crystal	space group	case	experiment	method	volume per atom [Å^3/atom]
rutile niobium dioxide	-	-	NbO2 (I41/a): volume = 11.69 Å³/atom (diffraction)	MS-PBEl	12
HfZrSnS6	R3	2 GPa	-	HSE06+D3(BJ)	21
Ti4C2PS	P-6m2	-	-	r²SCAN	13
Li2YScSeS3	Pm	-	-	r²SCAN	20
Cs2MnI5Br	I4mm	-	-	r²SCAN	41
MgIn2Sc3Cu6	Immm	-	-	HSE06	16
Y2ZnIn	Amm2	-	-	PET-MAD-S 1.6 (machine-learned potential)	26
ordered In0.75Al0.25Sb0.5As0.5	R3m	-	-	HSE06	30
HfIr2Ga	I4/mmm	biaxially strained by -2.4% in the (001) plane	-	HSE06	15
Ba2Au3Si	Pmm2	-	-	BEEF-vdW	29
hexagonal LiO	P63/mmc	-	volume = 8.47 Å³/atom (diffraction)	LDA	8
Sc2O	P4/nmm	-	-	PBEsol	15
magnesium oxide	Fm-3m	-	volume = 9.35 Å³/atom (300 K, diffraction)	LDA	9
TaTiN2	Cmc21	-	-	r2SCAN+SOC	10
CGe3Si8	P3m1	-	-	PBEsol	19
BaMgCu	P4/nmm	-	-	optB86b-vdW	29